DFT results

cubic Ba₂GaSbO₆ (Fm-3m, cubic) by r²SCAN+rVV10 -> total magnetic moment per atom 0.00 Bohr magnetons per atom
monoclinic Cs₂PdCd₆ (C2/m, monoclinic) by r²SCAN+rVV10 -> total magnetic moment per atom 0.00 Bohr magnetons per atom
CrNiP (Pnma) by r²SCAN -> total magnetic moment per atom 1.00 Bohr magnetons per atom [experiment: net moment = 0.272 μB/atom (with 9.7% by weight of a second CrNiP phase, at 4.2 K, from an Arrott plot of magnetisation, on a polycrystal)]
rhombohedral W₂N₃ (R-3m, rhombohedral) by r²SCAN -> total magnetic moment per atom 0.00 Bohr magnetons per atom
Ra2SiS4 (P21/m) by r²SCAN -> total magnetic moment per atom 0.00 Bohr magnetons per atom
KGdBr4 (P2/m) by r²SCAN+rVV10 -> total magnetic moment per atom 0.00 Bohr magnetons per atom
trigonal Ir₄Cd₂B₃ (P-3m1, trigonal) by r²SCAN+rVV10 (remark: the magnetic order is undecided) -> total magnetic moment per atom 0.07 Bohr magnetons per atom
orthorhombic Zn₂As₂S (P222₁, orthorhombic) by r²SCAN+rVV10 -> total magnetic moment per atom 0.00 Bohr magnetons per atom